KGd4O2N3 (P63/mmc) / r2SCAN meta-GGA (remark: the magnetic order is undecided) / net magnetic moment μ: 2.8 Bohr magnetons per atom
RbTlSe2 (I4/mcm) / HSEsol / average volume per atom: 30 Å3/atom
TiPO3F3 (P-1) / a learned potential, harmonic, on a structure that the potential relaxed and DFT didn't / wavenumber of the lowest-lying q = 0 optical phonon computed with an ML potential (negative for an unstable mode): 12 cm⁻¹ / highest Γ-point phonon frequency without LO-TO splitting (machine-learning potential): 1251 cm⁻¹ / lowest vibrational wavenumber among modes that double the unit cell (machine-learned force field, negative when imaginary): 5 cm⁻¹ / wavenumber of the largest imaginary mode from a machine-learned force field (written as negative, 0 if absent): 0 cm⁻¹ / highest phonon frequency from a machine-learned interatomic potential: 1359 cm⁻¹ / ⟨ω_ph⟩ (ML potential): 451 cm⁻¹
GdAu2 (I4/mmm, #139) / r2SCAN meta-GGA / G-modulus: 33.4 GPa / E-modulus: 90 GPa
EuNi5H3 (P6mm, #183) / r2SCAN meta-GGA / crystal density: 7.97 g/cm³ / cohesive energy per atom: 3.73 eV atom⁻¹ / D(E_F): 0.73 per eV per atom
RbAuCl4 (I4/mcm, #140) / r2SCAN+rVV10 / E_form: -1.1 eV atom⁻¹ [measured: RbAuCl4 (C2/c): formation enthalpy = -614 kJ/mol (isoperibol solution calorimetry)]
Tl4PbSe4 (P21/c, #14) / r2SCAN+rVV10 / theoretical lowest direct bandgap: 0.44 eV
rock-salt CaO (Fm-3m, #225) / G0W0 with the Bethe-Salpeter equation (from r2SCAN) / lowest G₀W₀-BSE excitation energy at Q = 0: 6.34 eV / theoretical excitonic binding energy entering the optical bandgap: 0.56 eV
CeCoSi (P4/nmm) / r2SCAN meta-GGA / E_form: -0.6 eV atom⁻¹
BaSrOTe (P4/nmm, #129) / HSE06 hybrid DFT / theoretical lowest direct bandgap: 2.45 eV
K3GaF6 (Fm-3m, #225) / TASK / theoretical difference between the minimum direct gap and the fundamental gap with the TASK functional: 0.00 eV
MnTiF6 (R-3, #148) / r2SCAN+U / net magnetic moment μ: 0.0 Bohr magnetons per atom
Mo4H3 (P3m1, #156) / r2SCAN meta-GGA / E_form: 0.1 eV atom⁻¹
CoPS (P21/c, #14) / r2SCAN meta-GGA / G-modulus: 132.7 GPa / E-modulus: 312 GPa
Rb2Li2SnO4 (P21/c, #14) / r2SCAN meta-GGA / net magnetic moment μ: 0.0 Bohr magnetons per atom
SnV2TcO8 (C2/m, #12) / r2SCAN+U / average volume per atom: 11 Å3/atom
NbV5Ge2C (Amm2, #38) / r2SCAN meta-GGA / highest magnetic moment on any atom: 0.38 μB / μ_0M: 0.07 T / magnitude of the spin polarization at the Fermi level: 7 %
Li2CaMnF6 (R3, #146) / DFT (PBE) / theoretical VBM–CBM gap: 2.9 eV
YCoO3 (Pnma, #62) / r2SCAN meta-GGA / crystal density: 6.37 g/cm³ / ΔE vs. competing phases: -10 meV atom⁻¹
KLiFeSe2 (I-4m2, #119) / r2SCAN meta-GGA / E_form: -1.0 eV atom⁻¹
Ca2Co3Ni3B4 (P6/mmm, #191) / r2SCAN meta-GGA / crystal density: 6.13 g/cm³ / ΔE vs. competing phases: 46 meV atom⁻¹ / cohesive energy per atom: 5.03 eV atom⁻¹ / D(E_F): 0.58 per eV per atom
UPtAs (P63mc, #186) / r2SCAN meta-GGA / highest magnetic moment on any atom: 2.58 μB / μ_0M: 0.55 T / magnitude of the spin polarization at the Fermi level: 81 % / energy advantage of parallel spin alignment over the best alternative arrangement: 5 meV per magnetic atom
MnVO4 (Cm, #8) / r2SCAN+U / theoretical lowest direct bandgap: 0.80 eV
PtIBr (Cm, #8) / r2SCAN+rVV10 / average volume per atom: 30 Å3/atom
Y2SiCl2 (R-3m, #166) / HSE06 hybrid DFT / theoretical lowest direct bandgap: 0.86 eV
Mg3N2 (P-3m1, #164) / r2SCAN+rVV10 / crystal density: 2.95 g/cm³ / ΔE vs. competing phases: 127 meV atom⁻¹ / cohesive energy per atom: 3.84 eV atom⁻¹ [measured: Mg3N2 (Ia-3): cohesive energy = 439.58 kcal/mol, or 3.8124 eV per atom (0 K); Mg3N2 (Mn2O3 type, Ia-3): density = 2.712 g/cm³]
Zn2CoSe3·8H2O (P21, #4) / r2SCAN+rVV10 / average volume per atom: 12 Å3/atom
MnBi2 (I4/mcm, #140) / r2SCAN meta-GGA / average volume per atom: 25 Å3/atom
BaLu2F8 (C2/m, #12) / r2SCAN+U ΔSCF, scaled to measurement / first 4f–5d transition energy of divalent europium in absorption: 3.75 eV
Be3MnO4 (P-43m, #215) / r2SCAN+U / crystal density: 3.62 g/cm³ / ΔE vs. competing phases: 224 meV atom⁻¹
Tl3TaS4 (I-43m, #217) / r2SCAN+rVV10 / theoretical lowest direct bandgap: 2.82 eV [measured: band gap = 2.7 eV (optical absorption edge)]
SnI2F2 (I4/mmm, #139) / r2SCAN+rVV10 / crystal density: 4.70 g/cm³ / ΔE vs. competing phases: 19 meV atom⁻¹ / cohesive energy per atom: 3.15 eV atom⁻¹